Formula, Space group, Method, Remark, Result, expt.
orthorhombic Nb3IrN, Cmcm, r2SCAN, -, Nb 4d electron count per atom (filled states) 3.9; normalized first moment of the occupied Nb 4d projected density of states about E_F -3.00 eV; Ir 5d electron count per atom (filled states) 7.8; normalized first moment of the occupied Ir 5d projected density of states about E_F -3.66 eV; N 2p electron count per atom (filled states) 4.0; normalized first moment of the occupied N 2p projected density of states about E_F -6.30 eV, -
SrRu2As2, I4/mmm, r2SCAN, -, imaginary dielectric function ε_2 (interband only) at 0.5 eV 14; imaginary dielectric function ε_2 (interband only) at 0.75 eV 13; imaginary dielectric function ε_2 (interband only) at 1 eV 12; imaginary dielectric function ε_2 (interband only) at 1.25 eV 13; imaginary dielectric function ε_2 (interband only) at 1.5 eV 20; imaginary dielectric function ε_2 (interband only) at 2 eV 14, -
tetragonal CaLa2Cu, P4mm, r2SCAN, -, Ca 3d partial density of states at the Fermi level per eV per Ca atom 0.58; La 5d partial density of states at the Fermi level per eV per La atom 1.23; La 4f partial density of states at the Fermi level per eV per La atom 0.12; Cu 3d partial density of states at the Fermi level per eV per Cu atom 0.099, -
rhombohedral ThMg3Rh4, R-3m, r2SCAN, -, average Bader charge of Th 1.45 e; average Bader charge of Mg 1.57 e; average Bader charge of Rh -1.54 e, -
orthorhombic SrYCr2O8, F222, r2SCAN+U, -, energy above hull (E_hull) 54 meV atom⁻¹; D_calc 4.04 g/cm^3, -
monoclinic Cs3TmAc2Se6, C2/m, r2SCAN+rVV10, 4f levels left out, calculated band-gap energy 2.5 eV, -
triclinic RhSi3As2, P1, r2SCAN, -, V/N 18 Å³/atom, -
orthorhombic La3RuGa, Pnma, r2SCAN, -, average Bader charge of La 1.05 e; average Bader charge of Ru -1.70 e; average Bader charge of Ga -1.45 e, -
MgHBr, Pbca, r2SCAN+rVV10 shifted to the HSE06 gap, -, "n (E ∥ a, λ = 589 nm) 1.90; refractive index n_b at 589 nm 1.89; real part of the refractive index for E ∥ c at 589 nm 1.88", -
monoclinic Eu2Ta2O7Cl2, C2/m, r2SCAN, -, average Bader charge of Eu 2.11 e; average Bader charge of Ta 3.03 e; average Bader charge of O -1.26 e; average Bader charge of Cl -0.73 e, -
monoclinic K2USi6O15, C2/c, r2SCAN+U, -, site-resolved magnetic moment (U) 1.67 μ_B, -
cubic LuRu, Pm-3m, r2SCAN, -, average Bader charge of Lu 1.43 e; average Bader charge of Ru -1.43 e, -
monoclinic NiCu4Al5, C2/m, r2SCAN, -, Ni 3d partial density of states at the Fermi level per eV per Ni atom 0.32; Cu 3d partial density of states at the Fermi level per eV per Cu atom 0.073; Al 3p partial density of states at the Fermi level per eV per Al atom 0.24, -
tetragonal Sc5Mg4Au, P4/mmm, r2SCAN, -, V/N 22 Å³/atom, -
tetragonal SrMg3TiN4, I41/a, r2SCAN, -, V/N 13 Å³/atom, -
Ba2PH, P21/c, r2SCAN+rVV10, -, elastic tensor component C46 -2.7 GPa, -
rhombohedral perovskite lanthanum cobalt oxide, -, r2SCAN+U, -, linear pressure coefficient of E_g -12.8 meV/GPa; calculated derivative of the band gap with respect to ln V 2.40 eV; inverse volume compressibility 187 GPa, "bulk modulus = 122 GPa (295 K, lattice parameters under high pressure)"
tetragonal FeCo7, P4/mmm, r2SCAN, -, real part of the relative permittivity at 633 nm -8.6; imaginary part of the dielectric constant at a wavelength of 633 nm 24, -
tetragonal TiFe2Ni9, P4/mmm, r2SCAN, -, site-resolved magnetic moment (Ti) -0.13 μ_B; site-resolved magnetic moment (Fe) 3.25 μ_B, -
monoclinic K3Nd(PO4)2, P21/m, r2SCAN, -, K 3p electron count per atom (filled states) 6.0; mean energy of the filled potassium 3p states measured from the valence band edge -11.48 eV; Nd 5d electron count per atom (filled states) 1.2; mean energy of the filled neodymium 5d states measured from the valence band edge -3.36 eV; P 3p electron count per atom (filled states) 1.1; mean energy of the filled phosphorus 3p states measured from the valence band edge -4.75 eV, -
CaAu2Ga6, P4/mmm, r2SCAN, -, reflectivity (450 nm) 81 %; reflectivity (550 nm) 82 %; reflectivity (633 nm) 82 %; reflectivity (650 nm) 83 %, -
monoclinic Ag3SiP7, P21/m, r2SCAN, -, linear pressure coefficient of E_g -6.4 meV/GPa; calculated derivative of the band gap with respect to ln V 0.51 eV; calculated hydrostatic deformation potential of the lowest direct gap (dE/d ln V) 0.41 eV; inverse volume compressibility 79.8 GPa, -
rhombohedral LaAu3F12, R-3c, r2SCAN, -, m_e* in the ab plane 12 m_0; electron effective mass along the c axis 5.9 m_0, -
Fe2Ge3, P-4c2, r2SCAN, -, D_calc 7.82 g/cm^3, -